Simulation summary

With r²SCAN, we obtain for SrSn3 (No. 166) an avg. Bader vol. (Sr) of 20.2 Å^3 and an avg. Bader vol. (Sn) of 32.8 Å^3.
With r²SCAN, we obtain for La2Mg3Ni2Zn (Cm) an intraband plasma frequency of 3.19 eV, an rms Fermi velocity ⟨v_F²⟩^(1/2) of 3.84 ×10⁵ m/s, an electrical resistivity times electron MFP of 20.0 ×10⁻¹⁶ Ω m², a lowest Drude plasma frequency of 2.31 eV, a maximum plasma energy ħω_p of 4.10 eV and a ρλ product along the best axis of 12.8 ×10⁻¹⁶ Ω m².
Calculations on Ca2LaNi4Al2 (No. 12) with r²SCAN yield a hyperbolic spectral bandwidth Δ(ħω) of 0.00 eV and an average interband dielectric loss factor ε″ over the 800–2500 nm band of 33.
With r²SCAN, we obtain for FeSi3 (No. 11) a 3d-projected local density of states at the Fermi level per eV per iron atom of 0.17 and a 3p-projected local density of states at the Fermi level per eV per silicon atom of 0.081.
Calculations on YI3 (R-3) with r2SCAN+rVV10 yield a hole effective mass in the ab plane of 2.5 m0 and an effective mass of holes in the c direction of 0.50 m0.
Calculations on La6AuAl2 (No. 189) with r²SCAN yield a D(E_F) of 1.19 per eV per atom.
Calculations on K2Ca(SeO3)2 (No. 166) with r²SCAN yield a volume of 16.6 A^3/atom.
Calculations on BaYB12 (No. 123) with r²SCAN yield an average Ba Bader charge of 1.38 e, an average Y Bader charge of 1.97 e and an average B Bader charge of -0.28 e.
Calculations on TlAgCa2Cl6 (No. 146) with r2SCAN+rVV10 shifted to the HSE06 gap yield an ordinary refractive index at 589 nm of 1.85 and a RI at 589 nm (along c) of 1.82.
With r²SCAN, we obtain for Ru3Pt5 (No. 123) an average Ru Bader charge of 0.39 e and an average Pt Bader charge of -0.23 e.
With r2SCAN+U, we obtain for MgCd2PuO6 (No. 146) a heat of formation of -2.16 eV atom⁻¹.
Calculations on Ca3SbP (No. 12) with HSE06 yield a calculated minimum direct band gap of 1.33 eV, a calculated E_g (with SOC) of 1.29 eV and a calculated min. direct gap (incl. SOC) of 1.29 eV.
With r²SCAN, we obtain for CaCu9Cd2 (P4/mbm) a D(E_F) of 0.37 per eV per atom.
With r²SCAN, we obtain for LiCdScCl6 (No. 163) a volume of 23.4 A^3/atom.
Calculations on CsK2AsS4 (I-42m) with r2SCAN+rVV10 yield a ΔE_hull of 69 meV per atom, an energy of cohesion of 3.25 eV atom⁻¹ and a ρ of 2.63 g/cc.
Calculations on In2Ga3Bi (C2/m) with r²SCAN yield a number of 5s electrons per indium atom in filled states of 1.3, a DOS-weighted average of E − E_F over occupied In 5s states of -4.72 eV, a number of 5p electrons per indium atom in filled states of 1.6, a number of 4s electrons per gallium atom in filled states of 1.1, a DOS-weighted average of E − E_F over occupied Ga 4s states of -6.25 eV and a number of 4p electrons per gallium atom in filled states of 2.0.
With r2SCAN+rVV10, we obtain for SrGdCuTe3 (Cmcm) a calculated bandgap energy of 0.86 eV.
Calculations on Dy3Ni7B2 (P63/mmc) with r²SCAN yield an avg. Bader vol. (Dy) of 15.2 Å^3, an avg. Bader vol. (Ni) of 13.4 Å^3 and an avg. Bader vol. (B) of 8.0 Å^3.
With r²SCAN, we obtain for ScRh2PdB (No. 123) an intraband plasma frequency of 1.52 eV, an rms Fermi velocity ⟨v_F²⟩^(1/2) of 5.59 ×10⁵ m/s, an electrical resistivity times electron MFP of 120 ×10⁻¹⁶ Ω m², a lowest Drude plasma frequency of 1.02 eV, a maximum plasma energy ħω_p of 1.72 eV and a ρλ product along the best axis of 93.8 ×10⁻¹⁶ Ω m².
With r²SCAN, we obtain for Y2CuSn (No. 11) a number of 5p electrons per tin atom in filled states of 3.4 and a DOS-weighted average of E − E_F over occupied Sn 5p states of -2.25 eV.
Calculations on LaNiRhSbP (No. 129) with r²SCAN yield a ρλ figure of merit along the worst transport axis of 58.7 ×10⁻¹⁶ Ω m².
Calculations on InBO2 (P41) with r2SCAN shifted to the HSE06 gap yield a calculated onset–gap separation (E_onset − E_gap) of 0.12 eV, an optical absorption edge at 10 μm⁻¹ (direct transitions only) of 2.76 eV, an α at 589 nm (direct transitions only) of 0.00 per μm and an ideal solar cell efficiency η (thickness L = 0.5 μm, direct absorption) of 17.2 %.
Calculations on Y3Fe (Pnma) with r²SCAN yield a 4d-projected local density of states at the Fermi level per eV per yttrium atom of 0.88 and a 3d-projected local density of states at the Fermi level per eV per iron atom of 0.68.
With r²SCAN, we obtain for MnRh4CuGa2 (P4/mmm) a K_0 of 207 GPa.
With r²SCAN, we obtain for BiCmS3 (Pnma) an avg. Bader vol. (Bi) of 22.6 Å^3, a mean Bader volume per curium atom of 19.5 Å^3 and an avg. Bader vol. (S) of 26.5 Å^3.
With r²SCAN, we obtain for FeAl3 (No. 63) (remark: metallic, and in good metals electrons carry most of the heat) a Pugh's ratio B/G of 1.46, a longitudinal elastic wave velocity (v_l) of 7.45 km/s, a shear wave velocity of 4.46 km/s, a Debye velocity of 4.94 km/s, a Debye characteristic temperature of 609 K and a κ_ph,min of 1.6 W/(m K).
Calculations on HfZrC (C2/m) with r²SCAN yield a 450 nm reflectance of 34 %, a 550 nm reflectance of 34 %, a 633 nm reflectance of 43 % and a 650 nm reflectance of 42 %.
Calculations on C8H8N2O2S4Zn (No. 2) with r2SCAN+rVV10 yield a K_0 of 13 GPa.
Calculations on CaMnO3 (No. 148) with r2SCAN+U yield a volume of 11.5 A^3/atom.
With r²SCAN, we obtain for YFe2Si3 (No. 63) a volume of 14.5 A^3/atom.
Experimentally, CsCdBr3 (P63/mmc) has an optical gap of 4.1 eV (experimental value quoted from earlier work). With HSE06, we obtain for cubic CsCdBr3 a calculated bandgap energy of 1.94 eV.
Calculations on ScPd2Si3 (C2/m) with r²SCAN yield a number of 3d electrons per scandium atom in filled states of 1.8, a DOS-weighted average of E − E_F over occupied Sc 3d states of -1.91 eV, a number of 4d electrons per palladium atom in filled states of 9.2, a DOS-weighted average of E − E_F over occupied Pd 4d states of -4.45 eV, a number of 3p electrons per silicon atom in filled states of 2.9 and a DOS-weighted average of E − E_F over occupied Si 3p states of -3.82 eV.